Calculated properties

crystal; space group; case; experiment; method; remark; result
ordered GeS₀.₁₂₅Se₀.₈₇₅; Pm; ε_biax = +2.4% in the (001) plane; -; HSE06@PBE; -; calculated minimum direct band gap 1.592 eV
cubic CaZrO₃; -; pressure: 1.5 GPa; -; optB88-vdW; -; calculated energy band gap 3.38 eV
Ni4GeSi; C2/m; -; -; PBE; -; "length of lattice vector a 12.19 Å; b 3.972 Å; lattice parameter c 6.881 Å; density 8.077 g/cm3; mean nearest-neighbour distance 2.359 Å; lattice angle β of the conventional cell 124.1 °"
InGa₃Al₄N₈; Cm; -; -; PBEsol0; -; calculated energy band gap 4.03 eV
CuCr₂Se₄; Fd3̄m; -; -; PBEsol; doubtful: it includes the strain energy of another functional's geometry; E_f -0.43 eV atom⁻¹
Pd₂TeSeS₂; P2₁; pressure: 6 GPa; -; rVV10; -; "length of lattice vector a 6.189 Å; b 6.115 Å; lattice parameter c 6.214 Å; density 6.828 g/cm3; mean nearest-neighbour distance 2.413 Å; minimum distance from S to its nearest neighbors 2.280 Å"
Hf₂Ta₂Fe₂C; I4̄m2; -; -; PBE; -; cell volume per atom 14.9 Å3/atom
NaCoW₂O₈; P2/c; -; -; r2SCAN; -; net magnetization 0.33 Bohr magnetons per atom
HfTiSi2; Pmmm; -; -; r2SCAN; -; E_f -0.46 eV atom⁻¹
B2 RuTa; -; -; volume 16.19 Å³/atom (diffraction); PBE; -; cell volume per atom 16.0 Å3/atom
CaZrRh₂In₁₀; Pmmm; -2.4% uniaxial strain parallel to [001]; -; optB88-vdW; -; "density of states within about 0.4 eV of the Fermi energy 0.423 states/eV per atom; strain energy 3.503 meV atom⁻¹; uniaxial stress σ (positive in tension) -2.059 GPa"
HfVTiO₆; P3m1; -; -; MACE-MPA-0 (machine-learned potential); without LO-TO splitting; top zone-centre optical mode 588 cm⁻¹
CsO₃Cl; P2₁/m; -; -; PBEsol; without LO-TO splitting; top zone-centre optical mode 928 cm⁻¹
TaWMoN₃; P3m1; ε_biax = +2% in the (0001) plane; -; PBE; -; cell volume per atom 10.8 Å3/atom
ZrNbCN; P4mm; P4mm ordered phase, 17% dissimilar pairs; -; PBE; -; cell volume per atom 11.8 Å3/atom
ThCoSn₄; Cmcm; -; -; PBEsol; doubtful: it relaxed to a cell whose proportions differ from the given one's by over 8%; "density of states within about 0.4 eV of the Fermi energy 0.629 states/eV per atom; isotropic shear modulus μ (Hill approximation) 29.07 GPa; Young's modulus (Voigt–Reuss–Hill average) 78.62 GPa; Poisson's ratio (Voigt–Reuss–Hill average) 0.352; polycrystalline longitudinal sound velocity 3.684 km/s; aggregate shear-wave velocity V_S 1.758 km/s"